HSE06 + spin-orbit coupling gives electrons as charge carriers in AlNaH4 [I4_1/a] a (PF/τ)_max (300 K) of 24 ×10¹⁰ W/(m K² s), a (PF/τ)_max (600 K) of 73 ×10¹⁰ W/(m K² s) and a (PF/τ)_max (900 K) of 120 ×10¹⁰ W/(m K² s).
r2SCAN + spin-orbit coupling predicts that La3BO3N2 [Pnma] has an intrinsic charge-carrier density (n_i, 900 K) of 1.2e+16 cm⁻³.
r²SCAN predicts that AgCaTeF [P4/nmm] has an electronic contribution to the dielectric constant of 6.09, a lattice contribution to the static dielectric constant of 9.84, an index of refraction of 2.47, a Δn of 0.270, a sub-bandgap reflectance of 0.179 and an electronic contribution to the polarizability of 12.5 Å³ per formula unit.
r²SCAN gives MgCr2SnSe6 [R3] (at 600 K) a 50% quantile of the κ_L-weighted phonon frequency distribution for a 100 nm grain size of 52 cm-1 and a 90% quantile of the κ_L-weighted phonon frequency distribution for a 100 nm grain size of 121 cm-1.
r2SCAN + spin-orbit coupling predicts that ordered Hg0.2Cd0.8Se [R3m] (remark: The undoped crystal's own electrons and holes change the coefficient by 10 μV/K or more up to 10¹⁸ per cm³ at 600 K and up to 10¹⁹ at 900 K, and the second set's often at heavier doping and lower temperature too. Those values, of which some even have their sign reversed, hang on the gap, and on giving electrons and holes the same relaxation time. r2SCAN usually makes a gap too narrow. HSE06 gives these bands a gap of 0.86 eV) has a σ_aa/τ at zero doping and T = 300 K of 0.00036 ×10¹⁸ per Ω m s, a σ_aa/τ at zero doping and T = 600 K of 0.058 ×10¹⁸ per Ω m s, a σ_aa/τ at zero doping and T = 900 K of 0.38 ×10¹⁸ per Ω m s, an intrinsic electrical conductivity in the c direction divided by the relaxation time at 300 K of 0.00026 ×10¹⁸ per Ω m s, an intrinsic electrical conductivity in the c direction divided by the relaxation time at 600 K of 0.043 ×10¹⁸ per Ω m s and an intrinsic electrical conductivity in the c direction divided by the relaxation time at 900 K of 0.28 ×10¹⁸ per Ω m s.
r²SCAN predicts that ZnTb2BaO5 [Pnma] (T/K = 300) has a lattice thermal conductivity along the a axis within a single 100 nm grain of 2.3 W m⁻¹ K⁻¹, an intragranular κ_lat along the b axis (grain size 100 nm) of 3.1 W m⁻¹ K⁻¹ and a single-grain lattice thermal conductivity κ_l (c axis, 100 nm grain) of 2.2 W m⁻¹ K⁻¹.
r²SCAN gives ordered CdSe0.25S0.75 [Pmn2_1] a temperature coefficient of the valence band edge at 300 K (fixed lattice) of 0.18 meV/K, a fixed-lattice zero-point renormalisation of the valence band edge of 47 meV and a VBM renormalization at 300 K without thermal expansion of 84 meV.
r²SCAN predicts that Sr2La2MgTi3O12 [P1] has a ΔE_f of -3.49 eV per atom.
r2SCAN + spin-orbit coupling gives holes in BiSiF7 [P2_1] a (PF/τ)_max (300 K) of 9.1 ×10¹⁰ W/(m K² s), a (PF/τ)_max (600 K) of 15 ×10¹⁰ W/(m K² s) and a (PF/τ)_max (900 K) of 16 ×10¹⁰ W/(m K² s).
r2SCAN + spin-orbit coupling gives SrSnS2 [P21/c] an intrinsic S(900 K) along the σ_max axis of -383 μV/K, a Seebeck coeff. (intrinsic, 2nd most conductive direction, 900 K) of 482 μV/K and an intrinsic S at T = 900 K along the principal axis with the smallest σ of 229 μV/K.
HSE gives LiEu2CN2Br3 [Fd-3m] an electronic contribution to the dielectric constant of 3.69, an index of refraction of 1.92, a Δn of 0.000, a sub-bandgap reflectance of 0.099 and an electronic contribution to the polarizability of 21.5 Å³ per formula unit.
r2SCAN+rVV10 gives PBr5 [Pbcm] (remark: without LO-TO splitting) a highest optical phonon frequency at Γ of 467 cm-1. As measured, it has a highest zone-centre phonon of 474 cm⁻¹ (Raman spectroscopy).
r2SCAN+rVV10 predicts that CsHoZnSe3 [Cmcm] (at 600 K) has a force from third-order IFCs as % of that from second-order IFCs at classical thermal displacements of 29, a percent of heat-carrying phonon scattering due to four-phonon processes of 22 and a wave-like tunneling share of κ_L in percent of 14.
r²SCAN gives RhCa4O6 [R-3c] (T/K = 300) a lattice thermal conductivity along the a axis within a single 100 nm grain of 3.0 W m⁻¹ K⁻¹, an intragranular κ_lat along the b axis (grain size 100 nm) of 3.0 W m⁻¹ K⁻¹ and a single-grain lattice thermal conductivity κ_l (c axis, 100 nm grain) of 4.9 W m⁻¹ K⁻¹.
r2SCAN+rVV10 gives Cd2K2Te2Se [C2/m] (remark: has imaginary modes) a maximum imaginary frequency in the phonon spectrum (given as negative) of -23 cm-1, a highest phonon frequency ω_max of 240 cm-1 and a highest longitudinal-optic mode frequency at the Brillouin zone centre of 240 cm-1.
r2SCAN+rVV10 predicts that CeCs2Cl6 [P-3m1] has a phonon free energy F_ph(50 K) of 21 meV/atom, a phonon free energy F_ph(100 K) of 13 meV/atom, a phonon free energy F_ph(200 K) of -17 meV/atom, a phonon free energy F_ph(298 K) of -58 meV/atom, a phonon free energy F_ph(600 K) of -227 meV/atom and a phonon free energy F_ph(1000 K) of -511 meV/atom.
r²SCAN gives perovskite CeSrO3 (T/K = 300) a lattice thermal conductivity κ_L of 2.3 W m⁻¹ K⁻¹, an isotope-pure lattice thermal conductivity (LTC) of 2.3 W m⁻¹ K⁻¹, a κ_lat (grain size 100 nm) of 1.8 W m⁻¹ K⁻¹, a lattice thermal diffusivity (D_lat) of 1.0 mm²/s, a ρc_v of 2.26 MJ/(m³ K) and an anharmonic phonon line width in % of frequency (heat-capacity-weighted average) of 4.9.
r2SCAN + spin-orbit coupling gives holes in G-La2Si2O7 [P21/c] (remark: The holes are so heavy that they may hop rather than move in bands, which the calculation assumes) a Seebeck coefficient α for a doping density of 1e+18/cm³ at 600 K of 805 μV/K, a Seebeck coefficient α for a doping density of 1e+19/cm³ at 600 K of 607 μV/K, a Seebeck coefficient α for a doping density of 1e+20/cm³ at 600 K of 409 μV/K and a Seebeck coefficient α for a doping density of 1e+21/cm³ at 600 K of 211 μV/K.
r²SCAN gives NiAs-type ScTe a λ_e-ph of 0.34, a proportion of the total e-ph coupling strength λ carried by the three lowest-lying branches of 36 %, a superconducting transition temperature of 0.00 K, a superconducting critical temperature T_c (anisotropic calculation) of 0.00 K, an electronic specific heat coefficient γ including electron-phonon enhancement of 4.2 mJ/(K² mol of formula units) and a N_↑(E_F) + N_↓(E_F) of 0.67 per eV per atom.
r2SCAN+rVV10 predicts that YLaS3 [Pnma] (T/K = 300) has a lattice thermal conductivity along the a axis within a single 100 nm grain of 1.2 W m⁻¹ K⁻¹, an intragranular κ_lat along the b axis (grain size 100 nm) of 1.1 W m⁻¹ K⁻¹ and a single-grain lattice thermal conductivity κ_l (c axis, 100 nm grain) of 0.97 W m⁻¹ K⁻¹.
HSE predicts that In(NO3)3 [Cc] has an electronic contribution to the dielectric constant of 2.26, an index of refraction of 1.50, a Δn of 0.038, a sub-bandgap reflectance of 0.040 and an electronic contribution to the polarizability of 13.8 Å³ per formula unit.
HSE06 + spin-orbit coupling predicts that holes in TeSeO [P2_1/m] has a (PF/τ)_max (300 K) of 6.4 ×10¹⁰ W/(m K² s), a (PF/τ)_max (600 K) of 18 ×10¹⁰ W/(m K² s) and a (PF/τ)_max (900 K) of 39 ×10¹⁰ W/(m K² s).
r2SCAN+rVV10 predicts that AlGaSrSe4 [P4/nbm] has a u_rms of Se along c at 298 K of 0.096 angstrom and a u_rms,⊥c(Se, 298 K) of 0.107 angstrom.
r2SCAN+U and HSE06 gives Ba2Ni7F18 [P-1] a vibrational frequency with the highest IR intensity of 352 cm-1, a highest infrared intensity among the vibrational modes of 589 km/mol, an infrared intensity sum of 5543 km/mol and an ω_LO,max of 550 cm-1.